DFT results

QSGW with the vertex run on rutile GeO2 finished: band gap by QSGW with the vertex = 5.00 eV, least direct gap by QSGW with the vertex = 5.00 eV [observed: band gap = 4.68 eV (rutile, 10 K, optical absorption)]
r²SCAN run on orthorhombic Co3Fe2Si (Cmmm) finished: spin polarisation of the current, negative for the minority spin = 85 %, lowest plasma frequency of any direction = 5.20 eV, highest plasma frequency of any direction = 5.23 eV, resistivity times mean free path = 14.0 10⁻¹⁶ Ω m², resistivity times mean free path, along the best axis = 12.4 10⁻¹⁶ Ω m², resistivity times mean free path, along the worst axis = 17.3 10⁻¹⁶ Ω m²
HSE06 run on monoclinic C6H4SBr2 (P21/c) finished: calculated least direct gap = 4.21 eV, calculated band gap with spin-orbit coupling = 3.96 eV
r²SCAN run on CdInAlO4 (Cmcm) finished: bulk modulus = 161 GPa
PBEsol run on tetragonal CaRh3Ti2 (P4/mmm) finished: formation energy = -0.7 eV per atom
r²SCAN run on tetragonal CoPt4 (I4/mmm), neutral v_Pt, at the Pt-rich extreme finished: formation energy = 0.8 eV
r²SCAN run on tetragonal AcIr2Zn4 (P42/mnm), (110) facet (remark: on (110), nearest to Ir) finished: barrier to splitting gaseous H2 in r2SCAN = 0.057 eV
r²SCAN run on NdMgHg (P-62m) finished: bulk modulus = 58 GPa
the study of a defect (r2SCAN, against HSE06's band edges) run on rhombohedral PtSi64 (R-3m), H_i finished: defect's formation energy in mid-gap, under the growth that favours it = 1.37 eV
PBEsol run on hexagonal AsTa3Te3 (P63/m) finished: formation energy = -0.4 eV per atom
a search for surface states (r2SCAN) run on tetragonal Al2GeSe (I-42d) (remark: may differ on a face or cut of like energy) finished: calculated reach of empty surface states into the gap = 0.46 eV, calculated reach of filled surface states into the gap = 0.07 eV, calculated part of the gap that surface states fill = 0.53 eV
rev-vdW-DF2 run on trigonal SeTl2 (P-3m1) finished: exfoliation energy = 18.2 meV/Å²
r²SCAN run on orthorhombic AlCu2F7Zn (Imma) finished: net magnetic moment = 0.0 μB per atom
r2SCAN+rVV10 run on cubic C2N4Si (Pn-3m) finished: volume = 21 Å³ per atom
r²SCAN run on ScTi2N2 (P-3m1) finished: formation energy = -1.6 eV per atom
r²SCAN run on triclinic FeMn3 (P1) (remark: the magnetic order is undecided) finished: largest atomic moment = 3.74 μB, magnetisation = 0.15 T, size of the spin polarisation at Fermi level = 4 %, lead of parallel spins over the best other order = -174 meV per magnetic atom
the study of doping limits (r2SCAN, against HSE06's band edges) run on monoclinic AsMgPSn (Cc) finished: p-type doping limit above the valence-band top = 0.53 eV, n-type doping limit below the conduction-band bottom = -0.061 eV
r²SCAN run on monoclinic Hf2N3Ti2 (C2/m) finished: formation energy = -1.8 eV per atom
r²SCAN run on tetragonal LiSc3Te4 (I4/mmm), (100) facet (remark: on (100), next to Sc) finished: energy of NH3's fragments side by side in r2SCAN = -0.63 eV
r2SCAN+rVV10, against HSE06's band edges run on orthorhombic ordered Cd0.2Zn0.8Te0.8Se0.2 (Imm2), Cl_Se finished: defect's donor level, below the conduction-band bottom = 0.27 eV, defect's acceptor level, above the valence-band top = 1.76 eV, defect's deepest level, from the nearer band edge = 0.27 eV
HSE06 run on NaCl-type LaN finished: calculated least direct gap = 0.79 eV
r²SCAN run on monoclinic O13Sr2Ti6 (C2/m) finished: net magnetic moment = 0.0 μB per atom
the study of doping limits (r2SCAN+rVV10, against HSE06's band edges) run on triclinic BrI3 (P-1) finished: p-type doping limit above the valence-band top = -0.26 eV
r²SCAN run on orthorhombic Sr2Ge (Pnma) finished: net magnetic moment = 0.0 μB per atom